| Formula | Symmetry | Theory | Result | experiment |
|---|---|---|---|---|
| Li5BiO5 | C2/m | r2SCANh | V/N 10.4 Å3/atom | Li5BiO5 (Cm): volume 10.52 Å³/atom (diffraction) |
| potassium silver barium telluride (KAg₂BaTe₄) | I4mm | r2SCAN+rVV10 | formation energy from the elements -0.87 eV/atom | - |
| barium europium tantalum oxide (Ba₂EuTaO₆) | I4/m | the free ion's multiplets | 300 K effective moment of the f-block ion in the free-ion limit 3.1 μ_B | - |
| CaClI | P2₁/c | HSE06 | calculated VBM–CBM gap 5.40 eV | - |
| F₅K₂NaOV | I4mm | r2SCAN | formation energy from the elements -3.11 eV/atom | - |
| Fe2Ir | P4/nmm | r2SCAN | formation energy from the elements -0.17 eV/atom | - |
| copper manganese fluoride (CuMnF₆) | P1̄ | r2SCAN+U | crystal density 4.18 g/cm3; E_hull (compound itself excluded from the hull) -58 meV/atom | - |
| sodium tungsten oxide (NaW₂O₆) | P4/mmm | HSE06 | formation energy from the elements -2.13 eV/atom | - |
| gold chromium sulfide (AuCrS₂) | R3̄m | HSE06 | calculated minimum direct energy gap 2.64 eV | - |
| cesium silver telluride (CsAgTe) | I4/mmm | HSE06 | calculated minimum direct energy gap 2.12 eV | - |
| ThPt5Sn | R-3m | PBEsol | crystal density 17.28 g/cm3; DOS at the Fermi level 0.44 per eV per atom | - |
| strontium calcium tin sulfide (SrCa₂SnS₄) | P2/m | r2SCAN+rVV10 | E_hull (compound itself excluded from the hull) 55 meV/atom | - |
| HMn₃O₅Sc | P3̄m1 | r2SCAN+rVV10 | magnetic moment 0.00 μB/atom | - |
| ScTi4S5 | C2 | r2SCAN | formation energy from the elements -1.68 eV/atom | - |
| cesium samarium selenide (CsSmSe₂) | R3̄m | r2SCAN | formation energy from the elements -2.02 eV/atom | - |
| lithium samarium sulfide (LiSmS₂) | P6₃mc | r2SCAN | formation energy from the elements -2.05 eV/atom | - |